Simulation summary

Within GGA-PBEsol, CaLaCo4Ge4 (P4/mmm, tetragonal) (remark: without LO-TO splitting) is found to have a highest phonon wavenumber at q = 0 (without LO–TO splitting) of 299 cm^-1.
Within GGA-PBEsol, TaW4MoAs6 (P3m1, trigonal) (-1.6% strain applied along the [0001] axis) is found to have a mean atomic volume of 17.1 Å³ per atom.
Ca2BiNbO6 (C2/m, monoclinic) (-3% strain applied along the [010] axis) was studied in HSE06 hybrid DFT, where its calculated minimum direct band gap equals 3.115 eV, its harmonic mean of the directional hole effective masses equals 0.524 m0, its strain-induced change in total energy equals 6.818 meV/atom and its stress along the uniaxial loading direction (positive for tension) equals -5.012 GPa.
Experimentally, C8H8BrNO2 (P21) has a volume of 10.97 Å³/atom (296 K, diffraction). C8H8BrNO2 (P2_1, monoclinic) was studied in rVV10, where its mean atomic volume equals 10.2 Å³ per atom.
Experimentally, N2 (Pa-3) has an optical gap of 8.5 eV (film, 6 K, VUV absorption). Within QSGW, N (Cmcm, orthorhombic) (at a pressure of 3 GPa) is found to have a calculated band gap of 13.53 eV.
C24H18NPS (P-1, triclinic) (at a pressure of 1 GPa) was studied in rVV10, where its calculated minimum direct band gap equals 2.651 eV.
InGa4P2As3 (Imm2, orthorhombic) was studied in GGA-PBEsol, where its mean atomic volume equals 22.6 Å³ per atom.
Within r²SCAN+rVV10, Pb2SSe (P4/nmm) is found to have a mass density of 7.880 g/cm³, a mean nearest-neighbour distance of 2.979 Å, an a of 4.275 Å, a c of 12.12 Å and an average distance from the Pb site to its 3 nearest neighbors of 3.005 Å.
MgAg2SnTe3Se (Cm) (Cm order with 50% unlike pairs) was studied in GGA-PBEsol, where its mean atomic volume equals 31.1 Å³ per atom.
Measurements on BN (hexagonal layered, P63/mmc) find a smallest direct gap of 6.36 eV (film, 300 K, photocurrent excitation spectroscopy). h-BN (P63/mmc) (-4.5% biaxial strain in the (0001) plane) was studied in GW (G0W0@PBEsol), where its calculated minimum direct band gap equals 5.589 eV.
Ge3Si4C3 (Cm, monoclinic) ((100) in-plane biaxial strain of +0.5%) was studied in GGA-PBEsol, where its mean atomic volume equals 14.2 Å³ per atom.
AgAlTiSe4 (I-4, tetragonal) (at the lattice parameters of AgAlSnSe4) was studied in SCAN, where its harmonic mean of the directional hole effective masses equals 1.175 m0.
Within r2SCAN meta-GGA, LaAgAuGa2 (P4/nmm, tetragonal) (at the lattice parameters of LaRhAuGa2) is found to have an average DOS within approximately ±0.2 eV of the Fermi level of 0.548 states/eV per atom.
Within r²SCAN+rVV10, Ru2Sn3Pb (Fmm2, orthorhombic) is found to have a calculated band gap of 0.00 eV.
Within RS-DDH, CSe2 (Pbcn) is found to have a calculated minimum direct band gap of 4.180 eV.
CaCu4SbAs (Cmmm, orthorhombic) (at a pressure of 6 GPa) was studied in r2SCAN meta-GGA, where its average DOS within approximately ±0.4 eV of the Fermi level equals 0.208 states/eV per atom.